Crystal & Space group & System & Theory & Remark & Result & experiment \\
\hline
AgCaScF$_{6}$ & P3 & - & HSE06 & - & lowest q = 0 optical phonon frequency ν$_{opt}$ (minus sign if imaginary) 12.57 cm^-1 & - \\
LaGa$_{6}$Pd & P4/mmm & - & HISS & - & calculated band gap 0.00 eV & - \\
ScAlN2 & R-3m & -0.8% uniaxial strain along [11-20] & PBEsol & - & calculated direct gap E$_{g}$,dir 2.499 eV & - \\
K2LiYI6 & Fm-3m & - & N12 & - & lowest q = 0 optical phonon frequency ν$_{opt}$ (minus sign if imaginary) -49.32 cm^-1 & - \\
Pb2Ge3SeTe4 & Imm2 & - & LDA & doubtful: it includes the strain energy of another functional's geometry & heat of formation -0.15 eV atom⁻¹ & - \\
Ni$_{2}$Cu$_{3}$ & R$\bar{3}$m & - & rev-vdW-DF2 & - & density of states within about 0.2 eV of the Fermi energy 0.660 states/eV per atom; spin polarisation near the Fermi level -11.71 %; largest local magnetic moment (spin contribution) 0.148 μ_B & - \\
Hg$_{3}$PbS$_{3}$Te & Pmn2$_{1}$ & - & PET-OMat-S+D3(BJ) (machine-learned potential) & without LO-TO splitting & highest Γ-point phonon frequency 282 cm^-1 & - \\
CuGaSnSe4 & I-4 & on the lattice of CuAlSnSe4 & r²SCAN & - & mean NN distance 2.446 Å; mean bond length between the Ga site and its 4 nearest neighbours 2.430 Å & - \\
SnMo$_{2}$CGe$_{2}$ & I$\bar{4}$m2 & - & MS-B86bl & - & mean atomic volume 19.4 Å³ per atom & - \\
Bi$_{4}$SeTe$_{5}$ & R$\bar{3}$m & +1.6% [1$\bar{1}$00] uniaxial strain, lateral dimensions fixed & r2SCAN+rVV10 & - & energy difference ΔE with respect to the unstrained lattice 1.943 meV per atom; applied uniaxial stress (σ > 0 for tension) 1.134 GPa & - \\
YC$_{2}$ & C2/m & - & r²SCAN & - & density of states within about 0.2 eV of the Fermi energy 0.095 states/eV per atom; ħω_p (directional average) 3.079 eV; orientation-averaged ρλ product 40.17 10⁻¹⁶ Ω m² & - \\
Ru$_{3}$Al$_{5}$ & P2/m & - & vdW-DF2 & - & density of states within about 0.2 eV of the Fermi energy 0.576 states/eV per atom & - \\
Pt4Al3GaGe4 & P-43m & - & PBEsol & doubtful & density of states within about 0.4 eV of the Fermi energy 0.307 states/eV per atom & - \\
Cd2Zn3Se3Te2 & R3m & -0.5% biaxial strain in the (11-20) plane & PET-OMat-S (machine-learned potential) & without LO-TO splitting & highest Γ-point phonon frequency 219 cm^-1 & - \\
CsBrF$_{2}$ & R$\bar{3}$m & under biaxial strain of +0.75% in the (0001) plane & PBEsol & - & static ε$_{r}$ 8.2 & - \\
PtNiGe$_{2}$Si$_{2}$ & R$\bar{3}$m & - & r2SCAN+SOC & - & density of states within about 0.2 eV of the Fermi energy 0.315 states/eV per atom & - \\
FePdCu$_{2}$ & P4mm & +2% [100] uniaxial strain, lateral dimensions fixed & MGGAC & - & magnetization M 0.84 μ_B/atom & - \\
hexagonal GaN & - & - & r²SCAN & - & mean atomic volume 11.4 Å³ per atom & volume = 11.52 Å³/atom (diffraction) \\
TaRu$_{4}$CN$_{4}$ & P3m1 & - & SevenNet-0 (machine-learned potential) & - & mean atomic volume 12.4 Å³ per atom & - \\
TaAsO$_{5}$ & P4/n & - & r2SCAN+D3(BJ)-ATM & - & mean atomic volume 12.3 Å³ per atom & - \\
In$_{3}$GaAlP$_{5}$ & Cm & P = 2 GPa & PBEsol & doubtful & direction-averaged optical dielectric constant 10.26; isotropically averaged refractive index n(λ → ∞) 3.202 & - \\
TaMoSi$_{2}$As$_{2}$ & P4mm & - & HISS & - & mean atomic volume 15.3 Å³ per atom & - \\
Cd$_{5}$SSe$_{3}$Te & Imm2 & - & SG4 & - & directional harmonic mean hole mass ⟨1/m$_{h}$*⟩⁻¹ 0.165 m₀ & - \\
Sr3Ca3SnS8 & R-3m & -1.5% uniaxial strain along [11-20] & r²SCAN & - & unit-cell parameter a 8.163 Å; lattice constant c 20.57 Å; ρ 3.212 g/cc; mean NN distance 2.760 Å; min. S–1NN distance 2.612 Å; maximum first-shell S–neighbour separation r$_{max}$ 2.988 Å & - \\
PdSnTe$_{4}$ & C2/m & - & HSE06+D3(BJ) & - & lowest q = 0 optical phonon frequency ν$_{opt}$ (minus sign if imaginary) 51.03 cm^-1 & - \\
Hf2SSe2Te & P3m1 & - & r2SCAN+SOC & - & calculated band gap 0.00 eV & - \\
WVSi2 & P4mm & - & PBEsol & without LO-TO splitting & highest Γ-point phonon frequency 392 cm^-1 & - \\
Ag3Tl2BiO6 & C2/m & +0.8% biaxial strain in the (100) plane & HSE06 & - & lowest q = 0 optical phonon frequency ν$_{opt}$ (minus sign if imaginary) 26.56 cm^-1 & - \\
Ti$_{3}$Sn & Pm$\bar{3}$m & uniaxial strain ε = +0.5% along [111] & HSE06 & - & lowest q = 0 optical phonon frequency ν$_{opt}$ (minus sign if imaginary) 124.8 cm^-1 & - \\
Ti$_{5}$Cr & P4/mmm & - & HSE06 & - & mean atomic volume 16.3 Å³ per atom & - \\
TiW$_{2}$O$_{8}$ & P$\bar{3}$m1 & - & r2SCAN+rVV10 & - & mean atomic volume 14.8 Å³ per atom & - \\
LaNdRh$_{4}$Pt$_{6}$ & Immm & - & PBEsol & - & heat of formation -0.55 eV atom⁻¹ & - \\